Within r2SCAN+rVV10, KLa2Te3 (space group P-3m1) is found to have a ΔHf of -1.8 eV per atom. In experiments on AuSn2 (Pbca), the volume is 23.72 Å³/atom (diffraction). AuSn2 (space group Pa-3) was studied in r2SCAN+rVV10, where its V/N equals 25 A^3/atom. Within DFT (r2SCAN), V4Ge2C (space group P-62m) is found to have a ΔHf of -0.4 eV per atom. the (100) Ag8Ta3Nb4SbO24 surface (space group I4/mmm) was studied in DFT (r2SCAN), where its surface energy σ equals 1.1 J/m^2. Within DFT (r2SCAN), Co2Ir (space group P63/mmc) is found to have a maximum local magnetic moment of 2.06 μ_B, a μ_0M_s of 1.37 T, a modulus of the electron spin polarization P(EF) of 41 % and an energy advantage of parallel spin alignment over the best alternative arrangement of 13 meV per magnetic atom. the (110) TiVAl2 surface (space group P4/mmm) was studied in DFT (r2SCAN), where its work function equals 4.2 eV. Sc3Sn7 (space group Cmmm) was studied in DFT (r2SCAN), where its ΔHf equals -0.4 eV per atom. Within DD-RSH-CAM with spin-orbit coupling, hexagonal yttrium indium oxide (space group P63cm) is found to have an offset of the lowest direct gap above the band gap calculated with DD-RSH-CAM of 0.30 eV.